{"formula": "Pd₃PtIn₄ intermetallic", "sg": "Im3̄m", "xc": "DFT (r2SCAN)", "density of states within about 0.4 eV of the Fermi level [states/eV per atom]": 0.311, "energy of mixing from PdIn and PtIn in the Pm-3m structure [meV/atom]": -5.534}
{"formula": "RbSnCl₃ (rubidium tin trichloride)", "sg": "P2₁/m", "case": "(100) slab, 22.0 Å film", "xc": "HSEsol", "ionization energy [eV]": 6.4}
{"formula": "CrCo₅ intermetallic", "sg": "Amm2", "case": "(010) slab, 3.7 Å film", "xc": "DFT (r2SCAN)", "net magnetic moment [μB/atom]": 1.8}
{"formula": "BaPb3V2O8", "sg": "Amm2", "xc": "DFT (r2SCAN)", "remark": "doubtful: the gap is so narrow that the bands may be crossed or inverted", "calculated band gap [eV]": 0.1}
{"formula": "Ta2Nb2MoP5", "sg": "P-6m2", "case": "neutral Ta interstitial, 30-atom cell", "xc": "HISS", "density of states within about 0.4 eV of the Fermi level [states/eV per atom]": 0.271}
{"formula": "NiAs-type SnCu", "sg": "P63/mmc", "expt.": "a = 4.19, c = 5.086 Å (diffraction)", "xc": "DFT (r2SCAN)", "lattice constant a [Å]": 4.144, "lattice constant c [Å]": 5.004}
{"formula": "Hf4Zr2TiN7", "sg": "R3m", "xc": "mTASK", "density of states within about 0.4 eV of the Fermi level [states/eV per atom]": 0.301}
{"formula": "CaSSeY", "sg": "R3m", "case": "(112̄0) slab, 4.0 Å film", "xc": "HISS", "density of states within about 0.2 eV of the Fermi level [states/eV per atom]": 0.600}
{"formula": "Cl₈Cs₃I₄KTe₂", "sg": "P4̄m2", "xc": "hybrid DFT (HSE06)", "onset of strong absorption (10 per μm) [eV]": 2.617, "reflectance at 589 nm [%]": 17.54, "refractive index at 589 nm": 2.441, "extinction coefficient at 589 nm": 0.000, "refractive index at 193 nm": 1.094, "extinction coefficient at 193 nm": 0.998}
{"formula": "barium strontium antimonide Ba₃Sr₂Sb₃", "sg": "P6₃/mcm", "case": "calcium at the strontium position, 1 in 12", "xc": "hybrid DFT (HSE06)", "density of states within about 0.4 eV of the Fermi level [states/eV per atom]": 0.329}
{"formula": "F₆Hg₂OZn₂", "sg": "Fd3̄m", "case": "neutral missing zinc atom, 44-atom cell", "xc": "DFT (r2SCAN)", "remark": "doubtful: the moment doesn't fit the electron count, so bands are partly filled on this k-mesh", "net spin moment of the cell [μB]": 1.778, "largest spin moment on one atom [μB]": 0.359}
{"formula": "LuVO₄ (lutetium orthovanadate)", "sg": "C2/c", "case": "tin at the lutetium position, 1 in 4", "xc": "DFT (PBEsol)", "remark": "doubtful: it relaxed to a cell whose proportions differ from the given one's by over 8%", "substitution energy [eV]": 6.5}